Simulation summary

Task: estimate the DFT (LDA) result for PtSn2S3Se3 (P3m1).
Answer: calculated band gap 0.20 eV

Task: estimate the r2SCAN+D3(BJ) result for TiNbSe4 (P-3m1).
Answer: calculated band gap 0.00 eV

Task: estimate the DFT-HSE06 result for CaSiO3 (P2_12_12_1).
Answer: calculated band gap 6.66 eV

Q: What does DFT (LDA) give for Cu2CdGeSe2Te2 (C2)?
A: The calculated band gap is 0.00 eV.

Q: What does DFT-HSE06 give for rutile TaO2 (P4_2/mnm)?
A: The calculated band gap is 0.00 eV.
When TaO2 (P42/mnm) is measured, the band gap is 0.3 eV (film, spectroscopic ellipsometry).

Q: What does MS0 give for In2AlNAs2 (P3m1)?
A: The calculated band gap is 0.00 eV.

Q: What does DFT-HSE06 give for LaAuGa2 (R-3m) (+3% (0001) biaxial strain)?
A: The calculated band gap is 0.00 eV.

Task: estimate the MVS result for KNa2Au3SbP (R3m) (+0.8% (0001) biaxial strain).
Answer: calculated band gap 0.68 eV

Q: What does optB86b-vdW give for Ir (R-3m)?
A: The calculated band gap is 0.00 eV.
In the lab, Ir (fcc, Fm-3m) shows a band gap of 0 eV (a metal, no gap).

Task: estimate the HSE12+SOC result for SrAuSi3 (Fmm2).
Answer: calculated band gap 0.00 eV
Experiment gives SrAuSi3 (BaNiSn3 type, I4mm) a band gap of 0 eV (a metal, no gap).

Task: estimate the DFT-r2SCAN result for SnSi5 (P3m1) (-1.5% (0001) biaxial strain) (remark: doubtful: the gap is so narrow that the bands may be crossed or inverted).
Answer: calculated band gap 0.04 eV

Q: What does DFT-PBEsol give for BaCaAuAs (F-43m)?
A: The calculated band gap is 0.35 eV.